Compound & Symmetry & Case & Functional & Remark & Result & experiment \\
\hline
hexagonal indium(III) oxide & P6₃/mmc, No. 194 & - & PBEsol & - & computed Eg 0.65 eV & In2O3 (bixbyite, Ia-3): optical gap 3.71 eV \\
CaTiN2 & Pmmn & - & PBEsol & without LO-TO splitting & top zone-centre optical mode 830 cm^-1 & - \\
gamma′-TiCo₃ & - & -1.2% biaxial strain in the (110) plane & PBEsol & doubtful: the cells may be in different spin or electronic states, so their differences needn't come from the stated change & electronic DOS in a window of about ±0.2 eV centered on the Fermi energy 1.318 states/eV per atom; average electron speed at the Fermi level 2.443 10⁵ m/s; spin polarization ratio near the Fermi energy -17.26 %; strain-induced change in total energy -2.929 meV atom⁻¹; average in-plane stress (tensile positive) -3.052 GPa & - \\
GeSnO3 & R-3c & - & HSE06 & - & computed Eg 3.34 eV & - \\
wurtz-stannite MgCu₂SiSe₄ & - & - & PBEsol & - & volume 21.6 Å^3/atom & volume 21.98 Å³/atom (293 K, diffraction) \\
orthorhombic sodium thiophosphate & Pmn2₁, No. 31 & - & optB88-vdW & doubtful: it includes the strain energy of another functional's geometry & E_form -0.99 eV/atom & - \\
tetragonal In3 Sc2 Sr1 & P4/mmm, No. 123 & - & PET-MAD-S 1.6 (machine-learned potential) & - & Voigt–Reuss–Hill shear modulus 15.27 GPa; E_VRH 41.64 GPa; elastic modulus C11 54.16 GPa; elastic modulus C12 51.98 GPa; elastic modulus C13 44.17 GPa; elastic modulus C33 69.37 GPa & - \\
trigonal Pt1 S3 Se1 Sn1 & P3m1, No. 156 & - & rVV10 & doubtful: it relaxed to a cell whose proportions differ from the given one's by over 8% & volume 22.1 Å^3/atom & - \\